monoclinic BaPd2S4Sn in C2, no. 5
functional: hybrid DFT (HSE06)
theoretical electronic band gap: 1.16 eV

Ba2SrGe2 in C2/c
functional: DFT (r2SCAN)
volume: 37.2 Å^3/atom

tetragonal Ca2Cr2CsH11 in I4/mmm, no. 139
functional: r²SCAN shifted to the HSE06 gap
direct absorption edge (α = 1 μm⁻¹): 4.80 eV
theoretical absorption onset energy minus bandgap: 0.41 eV
direct absorption edge (α = 10 μm⁻¹): 4.90 eV
direct contribution to the absorption coefficient at 589 nm: 0.00 per μm
ideal solar cell efficiency for a 0.5 μm thick absorber with direct absorption only: 0.0 %

PdIn2 in Fm-3m
functional: DFT (r2SCAN)
ε_2 at 0.5 eV excluding the intraband (Drude) term: 32
ε_2 at 0.75 eV excluding the intraband (Drude) term: 25
ε_2 at 1 eV excluding the intraband (Drude) term: 21
ε_2 at 1.25 eV excluding the intraband (Drude) term: 10
ε_2 at 1.5 eV excluding the intraband (Drude) term: 7.5
ε_2 at 2 eV excluding the intraband (Drude) term: 7.5

tetragonal AsCa2Cl3Eu in P4/mmm, no. 123
functional: r²SCAN+rVV10
magnetic moment at the Eu site: 6.81 μB
magnetic moment at the As site: -0.04 μB

tetragonal Cu3Ga4PtSr2 in P-4m2, no. 115
functional: DFT (r2SCAN)
width of the hyperbolic frequency range: 0.00 eV
average interband ε₂ between 800 and 2500 nm: 42

hexagonal InScY in P6_3/mmc, no. 194
functional: DFT (r2SCAN)
ε_2 at 3 eV excluding the intraband (Drude) term: 12
ε_2 at 5 eV excluding the intraband (Drude) term: 9.3

Cs2Ag2NpSe4 in C2/m
functional: r²SCAN+rVV10
E_f: -1.20 eV per atom

orthorhombic CoMg14MnO16 in Pmmm, no. 47
functional: r²SCAN+U
magnetic moment: 0.00 Bohr magnetons per atom

KSr(CO3)F in P-6m2
functional: r²SCAN + spin-orbit coupling
r2SCAN+SOC band gap: 4.72 eV
expt.: optical gap 6.36 eV (single crystal, UV transmission cut-off wavelength)

orthorhombic CoIn4Mg in Pmma, no. 51
functional: DFT (r2SCAN)
⟨V_Bader⟩(Mg): 9.0 Å3
⟨V_Bader⟩(Co): 17.3 Å3
⟨V_Bader⟩(In): 25.2 Å3

CuP2O6 in C2/c
functional: r²SCAN+U
volume: 14.4 Å^3/atom